Task: estimate the SevenNet-l3i5 (machine-learned potential) result for NiCuTe (space group F-43m, #216) (at 5 GPa) (remark: without LO-TO splitting).
Answer: ω_max(Γ) 185 cm-1

Task: estimate the HSE result for HgAl2 (space group Fm-3m, #225) (remark: without LO-TO splitting).
Answer: ω_max(Γ) 226 cm-1

Task: estimate the GGA-PBEsol result for LuGaCO (space group R-3m, #166) (remark: without LO-TO splitting).
Answer: ω_max(Γ) 652 cm-1

Q: What does HSE give for ordered In0.5Ga0.5Te0.5S2.5 (space group P1, #1) (remark: without LO-TO splitting)?
A: The ω_max(Γ) is 391 cm-1.

Task: estimate the PET-MAD-S 1.6 (machine-learned potential) result for AlSb (space group F-43m) (-1% uniaxial strain along [110]) (remark: without LO-TO splitting).
Answer: ω_max(Γ) 307 cm-1
When unstrained AlSb (F-43m) is measured, the highest zone-centre phonon is 319 cm⁻¹ (infrared reststrahlen reflectivity).

Task: estimate the PET-OMat-S (machine-learned potential) result for PbZnSeTe (space group P3m1) (remark: without LO-TO splitting).
Answer: ω_max(Γ) 182 cm-1

Task: estimate the GGA-PBEsol result for ordered Mg0.2Cd0.6Hg0.2S (space group R3m, #160) (remark: without LO-TO splitting).
Answer: ω_max(Γ) 361 cm-1

Q: What does SevenNet-l3i5 (machine-learned potential) give for hexagonal Ni3Sn (remark: without LO-TO splitting)?
A: The ω_max(Γ) is 259 cm-1.

Q: What does PET-OMAD-S+D3(BJ) (machine-learned potential) give for ordered Mg0.25Cd0.5Hg0.25Se (space group Pmm2, #25) (remark: without LO-TO splitting)?
A: The ω_max(Γ) is 293 cm-1.

Task: estimate the GGA-PBEsol result for YAu5 (space group F-43m, #216) (remark: without LO-TO splitting).
Answer: ω_max(Γ) 238 cm-1

Q: What does SevenNet-0 (machine-learned potential) give for BaZnTiSe4 (space group P4/nbm, #125) (remark: without LO-TO splitting)?
A: The ω_max(Γ) is 316 cm-1.

Task: estimate the r²SCAN result for ZnYGaSe2STe (space group P1, #1) (remark: doubtful: it relaxed to a cell whose proportions differ from the given one's by over 8%; without LO-TO splitting).
Answer: ω_max(Γ) 329 cm-1